| Crystal | Space group | System | Theory | Result | measured |
|---|---|---|---|---|---|
| AlGa₄InN₆ | P3, No. 143 | -1% [0001] uniaxial strain | DFT (LDA) | computed smallest direct gap 1.935 eV | - |
| K4Sn4As2SbP | Cm | on the lattice of K4Pb4As2SbP | DFT-HSE06 | computed smallest direct gap 0.735 eV | - |
| wurtz-stannite Cu₂MgSiS₄ | - | biaxial ε_∥ = +0.5%, (001) plane | DFT-r2SCAN | computed smallest direct gap 2.216 eV | unstrained Cu2MgSiS4 (orthorhombic, Pmn21): band gap = 3.2 eV |
| Sc₂CF₂ | R-3m, No. 166 | - | GW (G₀W₀@r2SCAN) | computed smallest direct gap 2.686 eV | - |
| CSe₂ (carbon diselenide) | P4₂/mnm, No. 136 | - | DFT (LDA) | computed smallest direct gap 2.433 eV | - |
| beta-PbO | Pbcm | +2% uniaxial strain along [010] | DD-RSH-CAM | computed smallest direct gap 3.637 eV; median energy of the optical transitions 6.413 eV | unstrained PbO (P4/nmm): smallest direct gap = 2.84 eV (300 K, optical absorption) |
| C₁₄H₂₄Si₂ | C2/m, No. 12 | pressure: 2 GPa | HSE06+D3 | computed smallest direct gap 5.612 eV; hole mass (harmonic mean over directions) 2.228 m_e | - |
| Ga₇InSe₇S | P3m1, No. 156 | pressure: 3 GPa | rSCAN | computed smallest direct gap 1.379 eV | - |
| C27H20OS2 | P-1 | - | M06-HF | computed smallest direct gap 7.111 eV | - |
| SO2 | Aea2 | at 1 GPa | GW (G₀W₀@r2SCAN) | computed smallest direct gap 7.213 eV | - |
| Nb₂O₅ (niobium pentoxide) | P-1, No. 2 | pressure: 16 GPa | DD-RSH-CAM | computed smallest direct gap 4.288 eV | Nb2O5 (orthorhombic T-phase, Pbam) at ambient pressure: band gap = 3.42 eV (powder, UV-vis spectroscopy) |
| CuCNSe | P6₃mc, No. 186 | keeping the CuCNS lattice | DFT-r2SCAN | computed smallest direct gap 2.209 eV | - |
| SnGe₂SiTe₈ | P-4, No. 81 | - | DFT-HSE06 | computed smallest direct gap 0.707 eV; median energy of the optical transitions 3.382 eV | - |
| C₆H₈B₂O₄ | P-1, No. 2 | - | TM | computed smallest direct gap 3.396 eV | - |
| TiSHCl | R3m, No. 160 | under biaxial strain of +1.6% in the (0001) plane, other dimensions fixed | B1WC | computed smallest direct gap 2.323 eV | - |
| NbTa₃O₁₀ | Cm, No. 8 | - | TM | computed smallest direct gap 1.994 eV | - |